Calculated properties

Nb, external pressure of 3 GPa by GFN1-xTB (tight binding) -> average volume per atom 18.6 Å³/atom [observed: Nb (Im-3m) at ambient pressure: volume 17.98 Å³/atom (diffraction)]
TiAlN₂ (#129) by TPSS -> average volume per atom 9.0 Å³/atom
Cu₃AlRh₂O₆ (#12) by PBEsol -> average volume per atom 11.0 Å³/atom
BeCdSSe (#156), -0.75% isotropic strain within the (0001) plane by optB86b-vdW -> average volume per atom 20.7 Å³/atom
3R-AgRhO₂ by MACE-MPA-0 (machine-learned potential) -> average volume per atom 13.2 Å³/atom
β-LiAl (#227), -2% [110] uniaxial strain by PBE+D3(BJ) -> average volume per atom 15.0 Å³/atom
2H-CuGaO2 (P63/mmc) by LDA -> average volume per atom 10.7 Å³/atom [observed: CuGaO2 (R-3m): volume 11.32 Å³/atom (diffraction)]
NaLi2Sb (Fm-3m) by PET-MAD-S 1.6+D3(BJ) (machine-learned potential) -> average volume per atom 18.7 Å³/atom
AlN, +1% isotropic strain within the (0001) plane by PBEsol -> average volume per atom 10.6 Å³/atom [observed: unstrained AlN (P63mc): volume 10.43 Å³/atom (diffraction)]
LiBGeO₄ (#82), external pressure of 1.5 GPa by PBEsol -> average volume per atom 9.9 Å³/atom [observed: LiBGeO4 (I-4) at ambient pressure: volume 9.99 Å³/atom (diffraction)]
HfVNbN₃ (#107) by PBEsol -> average volume per atom 10.4 Å³/atom
hcp Na by PBEsol -> average volume per atom 36.4 Å³/atom [observed: volume 37.81 Å³/atom (5 K, diffraction)]